Calculated properties

formula; space group; case; measured; theory; remark; result
rock-salt strontium telluride; Fm3̄m; -; -; r2SCAN0; -; heat of formation -2.16 eV/atom
GdCd4O(BO3)3; Cm; -; -; r2SCAN0; -; "length of lattice vector a 7.894 angstrom; lattice parameter b 15.638 angstrom; c-axis lattice parameter 3.513 angstrom; crystallographic angle β 100.16 °"
strontium tetraborate (SrB₄O₇); Pmn2₁; -; optical gap = 10.33 eV (orthorhombic Pmn21, optical absorption edge); HSE06 hybrid DFT; -; calculated VBM–CBM gap 9.19 eV
cesium tetrachloromercurate (Cs₂HgCl₄); Pnma; -; -; r2SCAN, Reuss's bound, as under hydrostatic pressure; -; bulk modulus K 9 GPa
gaspéite (nickel(II) carbonate); -; -; formation enthalpy = -694.5 kJ/mol, or -1.44 eV/atom (298.15 K); r2SCAN0; -; heat of formation -1.74 eV/atom
L12 LuPt3; Pm-3m; -; -; SCAN; -; net magnetic moment μ 0.00 μB/atom
Nb₂AlC MAX phase; P6₃/mmc; -; -; HSEsol; the same as without the splitting, since it is a metal in HSEsol; highest Γ phonon frequency (with NAC) 678 1/cm
w-aluminum nitride; -; -; AlN (F-43m): highest zone-centre phonon = 646 cm⁻¹ (film, infrared spectroscopic ellipsometry); DFT (PBEsol); without LO-TO splitting; ω_max(Γ) 713 1/cm
zinc selenite (ZnSeO₃); Pbca; -; ZnSeO3 (phase not stated): formation enthalpy = -155.9 kcal/mol (298 K); revTPSS; -; heat of formation -1.03 eV/atom
Ta₄AlC₃ MAX phase; -; -; bulk modulus = 261 GPa (high-pressure X-ray diffraction); optB88-vdW; -; bulk modulus K 236 GPa
orthorhombic silver(I) chromate; -; -; formation enthalpy = -731.74 kJ/mol (298 K); PBE+U; -; heat of formation -1.14 eV/atom
hematite (iron(III) oxide); -; -; saturation moment per atom = 0.002 μB (α (hematite), in a saturating field, along perpendicular to [111], weak ferromagnetic moment of canted antiferromagnet); MS2; -; net magnetic moment μ 0.40 μB/atom
magnesium sulphide (MgS); F4̄3m; -; MgS (rocksalt, Fm-3m): formation enthalpy = -347.2 kJ/mol, or -1.799 eV/atom (298 K); r2SCAN0; -; heat of formation -1.71 eV/atom
cobalt phosphorus trisulfide (CoPS₃); C2/m; -; ordered moment = 3.36 μB (for Co, at 4 K, by neutron diffraction, on a single crystal); optB86b-vdW; -; spin moment at the Co site 0.00 Bohr magnetons
cubic Laves phase ScIr₂; -; -; volume = 16.53 Å³/atom (diffraction); r2SCAN0; -; volume 16.3 Å³ per atom
eskolaite (chromium(III) oxide); -; cell and ions relaxed in r2SCAN+U; band gap = 3.3 eV (mostly optical); G₀W₀@r2SCAN with spin-orbit coupling; -; calculated VBM–CBM gap 3.44 eV